DFT results

[hybrid DFT (HSE06)] ordered InP0.75As0.125Sb0.125 (Pm): calculated largest spacing between adjacent energy levels near the Fermi level = 0.485 eV, calculated energy separation between the highest filled and lowest empty states = 0.485 eV
[hybrid DFT (HSE06)] ordered Hf0.5Ti0.5GeO4 (Imm2), neutral H at an interstitial site (H_i), 24-atom simulation cell: calculated largest spacing between adjacent energy levels near the Fermi level = 2.641 eV, calculated energy separation between the highest filled and lowest empty states = 0.276 eV, net spin magnetisation per cell = 1 Bohr magnetons, maximum local spin moment = 0.844 Bohr magnetons
[hybrid DFT (HSE06)] CaO: calculated largest spacing between adjacent energy levels near the Fermi level = 5.319 eV, calculated energy separation between the highest filled and lowest empty states = 5.319 eV; vs measured: band gap = 6.9 eV (rocksalt)
[WC] LiAgAl2Se4 (I-4): calculated largest spacing between adjacent energy levels near the Fermi level = 1.917 eV, calculated energy separation between the highest filled and lowest empty states = 1.917 eV
[hybrid DFT (HSE06)] CaZrTi2O7 (C2): calculated largest spacing between adjacent energy levels near the Fermi level = 5.477 eV, calculated energy separation between the highest filled and lowest empty states = 5.477 eV
[HISS] ordered BiSbSe1.5Te1.5, neutral Bi-on-Te antisite defect (BiTe) (3-fold site) in a sheet, 20-atom simulation cell (remark: doubtful: the cells may differ in a second way, such as a distortion that only some of them made, so their differences needn't come from the stated change): calculated largest spacing between adjacent energy levels near the Fermi level = 0.501 eV, calculated energy separation between the highest filled and lowest empty states = 0.352 eV
[r2SCAN+SOC] BaAgSbSe3 (P2_1/m): calculated largest spacing between adjacent energy levels near the Fermi level = 0.772 eV, calculated energy separation between the highest filled and lowest empty states = 0.772 eV
[r2SCAN+rVV10] ZrSe3 (P2_1/m): calculated largest spacing between adjacent energy levels near the Fermi level = 0.614 eV, calculated energy separation between the highest filled and lowest empty states = 0.614 eV; vs measured: optical gap = 1.2 eV (ZrSe3 type, optical absorption)
[DD-r2SCANH] anti-bixbyite Mg3N2: calculated largest spacing between adjacent energy levels near the Fermi level = 3.516 eV, calculated energy separation between the highest filled and lowest empty states = 3.516 eV; vs measured: band gap = 2.8 eV
[DFT (r2SCAN)] InAlP2 (Pmm2), neutral P vacancy (site 3 of 6), 24-atom cell: calculated largest spacing between adjacent energy levels near the Fermi level = 0.764 eV, calculated energy separation between the highest filled and lowest empty states = 0.000 eV; vs measured: Al0.5In0.5P (alloy, F-43m): smallest direct gap = 2.69 eV (film, 5 K)
[hybrid DFT (HSE06)] SrLa2O4 (Cmcm), S substituting for O (next to 2 La and 2 Sr), 1 in 16: calculated largest spacing between adjacent energy levels near the Fermi level = 3.741 eV, calculated energy separation between the highest filled and lowest empty states = 3.741 eV
[hybrid DFT (HSE06)] K2Pb2O3 (I2_13), F atom occupying an O lattice site (FO), 1 out of 12: calculated largest spacing between adjacent energy levels near the Fermi level = 1.460 eV, calculated energy separation between the highest filled and lowest empty states = 0.000 eV
[hybrid DFT (HSE06)] beta-Li3TaO4 (C2/c), Ni atom occupying a Li lattice site (NiLi) (site 1 of 3), 1 out of 12: calculated largest spacing between adjacent energy levels near the Fermi level = 2.955 eV, calculated energy separation between the highest filled and lowest empty states = 2.955 eV, net spin magnetisation per cell = 1 Bohr magnetons, maximum local spin moment = 0.978 Bohr magnetons; vs measured: undoped Li3TaO4 (C2/c): smallest direct gap = 4.85 eV (diffuse reflectance)
[hybrid DFT (HSE06)] BaMo6Te6 (P-6), Sb atom occupying a Mo lattice site (SbMo) (site 1 of 2), 1 out of 12 (remark: doubtful: a hybrid seldom loses a moment, so this one has probably kept a false state from its start): calculated largest spacing between adjacent energy levels near the Fermi level = 0.324 eV, calculated energy separation between the highest filled and lowest empty states = 0.000 eV, net spin magnetisation per cell = 0.000 Bohr magnetons, maximum local spin moment = 0.003 Bohr magnetons
[hybrid DFT (HSE06)] ordered Mg0.25Cd0.25Zn0.5O (P2/m), Ag atom occupying a Cd lattice site (AgCd), 1 out of 4 (remark: doubtful): calculated largest spacing between adjacent energy levels near the Fermi level = 0.940 eV, net spin magnetisation per cell = 1 Bohr magnetons, maximum local spin moment = 0.339 Bohr magnetons
[r2SCAN+SOC] rhombohedral BaBiO3 (R-3), Se substituting for Bi (site 2 of 2), 1 in 6: calculated largest spacing between adjacent energy levels near the Fermi level = 0.738 eV, calculated energy separation between the highest filled and lowest empty states = 0.000 eV
[WC] geikielite (MgTiO3): calculated largest spacing between adjacent energy levels near the Fermi level = 3.649 eV, calculated energy separation between the highest filled and lowest empty states = 3.649 eV; vs measured: band gap = 3.7 eV (298 K)
[hybrid DFT (HSE06)] Cr2CoGaO6 (R3): calculated largest spacing between adjacent energy levels near the Fermi level = 3.373 eV, calculated energy separation between the highest filled and lowest empty states = 3.373 eV, maximum local spin moment = 2.883 Bohr magnetons
[hybrid DFT (HSE06)] Ba2CN2BrI (Cm): calculated largest spacing between adjacent energy levels near the Fermi level = 4.920 eV, calculated energy separation between the highest filled and lowest empty states = 4.920 eV
[DFT (LDA)] MgY2GeO6 (R-3), neutral vacancy on the Mg sublattice (VMg), 40-atom simulation cell: calculated largest spacing between adjacent energy levels near the Fermi level = 4.837 eV, calculated energy separation between the highest filled and lowest empty states = 0.000 eV
[DD-RSH-CAM] Mg2LaNbN4 (Pmn2_1), Ce atom occupying a La lattice site (CeLa), 1 out of 4 (remark: doubtful): calculated largest spacing between adjacent energy levels near the Fermi level = 3.623 eV
[GW (G0W0@r2SCAN)] Zr2N2O (Immm), vanadium atom occupying a Zr lattice site, 25% V-doped, at a (100) biaxial strain of +3% (ordered structure's axes) (remark: doubtful): calculated largest spacing between adjacent energy levels near the Fermi level = 1.397 eV
[DFT (r2SCAN)] ordered Cu3Ta0.5Nb0.5Se4 (I-4m2), Sb atom occupying a Se lattice site (SbSe) (next to 3 Cu and 1 Ta), 1 out of 16: calculated largest spacing between adjacent energy levels near the Fermi level = 1.155 eV, calculated energy separation between the highest filled and lowest empty states = 0.000 eV
[hybrid DFT (HSE06)] NaNpCO5 (Pmn21), neutral O vacancy (site 1 of 4), 32-atom cell (remark: doubtful): calculated largest spacing between adjacent energy levels near the Fermi level = 3.697 eV